GaLa₃O₆ (Cmc2₁) was studied in r²SCAN+rVV10, where its average electron effective mass equals 0.70 mₑ.

Ca2(O2)F2 (P-3m1) was studied in r²SCAN+rVV10, where its average electron effective mass equals 1.18 mₑ.

Within DFT (r2SCAN), PtAgPS₂ (Cmc2₁) is found to have an average electron effective mass of 0.32 mₑ.

wurtzite GaAs (P63mc) was studied in r²SCAN+rVV10, where its average electron effective mass equals 0.09 mₑ. Experiment gives GaAs (zinc blende, F-43m) an electron mass of 0.067 m_e (literature value).